Within DFT-LDA, half-Heusler YNiSb is found to have a mean atomic volume of 19.9 Å3/atom. Experiment gives YNiSb (F-43m) a volume of 20.96 Å³/atom (diffraction). Within HSE06+D3, the calcium cadmium iodide Ca<sub>2</sub>CdI<sub>6</sub> (space group P-31m, trigonal) is found to have a mean atomic volume of 40.7 Å3/atom.